According to r2SCAN, CuGaOSe (space group P3m1) (at 10 GPa) has a cell volume per atom of 15.3 Å³ per atom. According to SevenNet-l3i5 (machine-learned potential), VSiP (space group P4/nmm) (on the lattice of TaSiP) has a C44 of 50.94 GPa, a polycrystalline Poisson's ratio ν (Hill average) of 0.332, a polycrystalline longitudinal sound velocity of 7.452 km s⁻¹, a polycrystalline transverse sound velocity of 3.741 km s⁻¹ and a Debye temperature (elastic) of 502.6 K. According to PET-OMat-S (machine-learned potential), ScIrCoGe (space group F-43m) (at 10 GPa) has a cell volume per atom of 13.9 Å³ per atom. Experimentally, CdIn2O4 (Fd-3m) has a volume of 13.75 Å³/atom (diffraction). At the TM level, CdIn₂O₄ (space group P4̄2m) shows a cell volume per atom of 17.4 Å³ per atom.